DFT results

[PBEsol] Ba3In2O6 (I4/mmm), -1.5% uniaxial strain along [100]: mean atomic volume = 17.0 Å3/atom [experiment: unstrained Ba3In2O6 (I4/mmm): volume 17.33 Å³/atom (diffraction)]
[r²SCAN+rVV10] Na₂LiMnH₆ (P3̄m1, No. 164): magnetic moment = 0.20 μB/atom
[PBEsol] cubic KCdF₃, constrained to the RbCdF₃ lattice: electron effective mass = 0.44 m₀
[PBEsol] La₄Ir₃Ga (Pmm2, No. 25), at a pressure of 3 GPa: mean atomic volume = 23.2 Å3/atom
[PBEsol+D3(BJ)] C₁₈H₂₄N₂O₄ (P1̄, No. 2): hole eff. mass (directional harmonic avg.) = 1.685 m₀
[HSE06+D3(BJ)] C₂H₈ClNOGe (P1̄, No. 2): calculated lowest direct bandgap = 5.405 eV
[r2SCAN] KSmSe₂ (R3̄m, No. 166), +1% [112̄0] uniaxial strain: magnetic moment = 1.25 μB/atom
[HSE06+D3] C₃H₁₂GaN (R3m, No. 160), at a pressure of 6 GPa: cell parameter a = 8.346 Å, length of lattice vector c = 5.997 Å, crystal density = 1.816 g/cm3, average nearest-neighbor distance = 1.215 Å, smallest first-neighbour distance of hydrogen = 1.087 Å, maximum distance from H to its first-shell neighbors = 1.538 Å [experiment: C3H12GaN (R3m) at ambient pressure: a = 9.297, c = 6.665 Å (150 K, diffraction)]
[optB86b-vdW] VRu7 (Fm-3m) (remark: doubtful): mean density of states in a window of roughly ±0.2 eV centred on E_F = 1.030 states/eV per atom
[PET-MAD-S 1.6+D3(BJ) (machine-learned potential)] C₃H₅Cl₅NNb (Pna2₁, No. 33): lowest zone-center optical phonon frequency (negative if imaginary) = 23.25 1/cm
[rVV10] C₈H₆Br₄ (P1̄, No. 2), at a pressure of 6 GPa: mean atomic volume = 11.6 Å3/atom [experiment: C8H6Br4 (P-1) at ambient pressure: volume 14.70 Å³/atom (100 K, diffraction)]
[PBEsol] VGaO₃ (R3c, No. 161): E_f = -2.08 eV/atom
[MACE-MPA-0+D3(BJ) (machine-learned potential)] C₈H₁₄O₄ (P1, No. 1), biaxially strained by +1% in the (010) plane (remark: doubtful: it relaxed to a cell whose proportions differ from the given one's by over 8%): mean atomic volume = 9.1 Å3/atom [experiment: unstrained C8H14O4 (P1): volume 8.53 Å³/atom (296 K, diffraction)]
[mBJ] InAl₅P₂As₄ (Cm, No. 8): hole eff. mass (directional harmonic avg.) = 0.352 m₀
[r2SCAN] In₅SnSb₂AsTe (P1, No. 1): cell parameter a = 6.503 Å, cell parameter along the b axis = 7.952 Å, length of lattice vector c = 7.953 Å, crystal density = 5.510 g/cm3, average nearest-neighbor distance = 2.750 Å
[PBEsol] BaTl₂Se₂O₈ (R3̄m, No. 166): Hill-averaged shear modulus G_H = 7.89 GPa, Young's modulus (Voigt–Reuss–Hill average) = 22.11 GPa, elastic stiffness constant C11 = 46.70 GPa, elastic stiffness constant C12 = 39.25 GPa, elastic stiffness constant C13 = 26.65 GPa